First-principles data

formula & space group & system & functional & remark & result & measured \\
\hline
S4Se2Sn2Zr & P3m1 & - & OFR2 & - & calculated smallest direct gap 1.349 eV & - \\
Br5GaK4 & I4 & +2% (001) biaxial strain & DFT (PBEsol) & - & calculated smallest direct gap 3.341 eV & - \\
F6Ge4S & R3 & at 1.5 GPa & rVV10 & - & calculated smallest direct gap 2.948 eV & - \\
MgCN2 (magnesium carbodiimide) & P63/mmc & uniaxially strained by -2.4% along [1-100] & DFT (r2SCAN) & - & calculated smallest direct gap 4.425 eV & - \\
SnB2TiO6 & R-3 & - & rev-vdW-DF2 & - & calculated smallest direct gap 2.043 eV & - \\
CdNa2SSnTe3 & Cm & using the Na2ZnSnSTe3 cell parameters & DFT (PBEsol) & - & calculated smallest direct gap 0.367 eV & - \\
Al3As3GaP & Cm & - & r2SCANh & - & calculated smallest direct gap 2.530 eV & - \\
AlGa3O8Ti & Cm & at 15 GPa & hybrid DFT (HSE06) & - & calculated smallest direct gap 4.559 eV & - \\
AsSeCl & P3m1 & -1.5% biaxial strain in the (0001) plane & revM11 & - & calculated smallest direct gap 6.061 eV & - \\
zinc-blende indium monophosphide & F-43m & - & GLLB-SC & - & calculated smallest direct gap 1.381 eV & band gap 1.3 eV (300 K) \\
AlAsHgSe & R3m & - & HSEsol & - & calculated smallest direct gap 0.987 eV & - \\
AlGa6Sb7 & R3m & - & RS-DDH & - & calculated smallest direct gap 0.534 eV & - \\
BiLiS2 & R-3m & - & hybrid DFT (HSE06) & - & calculated smallest direct gap 2.826 eV & - \\
LiGaO2 (lithium metagallate) & I-42d & - & mBEEF & - & calculated smallest direct gap 4.085 eV & LiGaO2 (Pna21): band gap 5.2 eV \\
Ba2SiO4 & Fddd & - & PBE0+SOC & - & calculated smallest direct gap 6.500 eV & - \\
PbO2 & C2/m & +1% uniaxial strain along [010] & DFT (r2SCAN) & doubtful: the gap is so narrow that the bands may be crossed or inverted & calculated smallest direct gap 0.115 eV & - \\
La6Cu2SiGeSe14 & P3 & -2.4% uniaxial strain along [1-100] & hybrid DFT (HSE06) & - & calculated smallest direct gap 2.415 eV; energy relative to the unstrained cell 3.645 meV/atom; uniaxial stress, positive in tension -1.892 GPa & - \\
ordered In0.375Ga0.625P & P3m1 & - & hybrid DFT (HSE06) & - & calculated smallest direct gap 1.498 eV & - \\
CdSeTeZn & P3m1 & - & PBEsol0+SOC & - & calculated smallest direct gap 1.260 eV & - \\
Ba2CaWO6 (barium calcium tungsten oxide) & C2/m & uniaxially strained by +1% along [001] & rev-vdW-DF2 & - & calculated smallest direct gap 2.909 eV & unstrained Ba2CaWO6 (I4/m): band gap 3.6 eV (powder, diffuse reflectance) \\
Ge7Si9 & R3m & - & DFT (PBEsol) & - & calculated smallest direct gap 0.721 eV & - \\
Cl4LiY & C2/m & uniaxially strained by +1% along [010] & DFT-LDA & - & calculated smallest direct gap 3.758 eV & - \\
CdI2-type silicon(IV) sulfide & - & uniaxially strained by +2.25% along [11-20] & HSE06+D3(BJ) & - & calculated smallest direct gap 2.827 eV; energy relative to the unstrained cell 5.597 meV/atom; uniaxial stress, positive in tension 4.602 GPa & - \\
Ba2SSeTe2 & P1 & -2.4% (001) biaxial strain & evGW0@r2SCAN & - & calculated smallest direct gap 2.050 eV & - \\
ScIn3Se4Te2 & Cm & - & r2SCAN+D3(BJ) & - & calculated smallest direct gap 0.191 eV & - \\
InAlB2N4 & Pmm2 & - & GW (G0W0@r2SCAN) & - & calculated smallest direct gap 3.719 eV & - \\
MgTe (magnesium telluride) & F-43m & - & mBJ & - & calculated smallest direct gap 3.482 eV & band gap 3.6 eV \\
Ag3AlGa2O6 & C2/m & uniaxially strained by -1% along [001] & hybrid DFT (HSE06) & - & calculated smallest direct gap 2.510 eV & - \\
RbNa5P2 & P3m1 & - & RS-DDH & - & calculated smallest direct gap 0.756 eV & - \\
Al3InN5Sc & R3m & uniaxially strained by -1.2% along [0001] & DFT-LDA & - & calculated smallest direct gap 1.795 eV & - \\
AgAuBaF6 & C2 & - & revPBE0 & - & calculated smallest direct gap 3.384 eV & - \\
BeCdO2 & Pmn21 & - & GW (G0W0@PBE) & - & calculated smallest direct gap 2.571 eV & - \\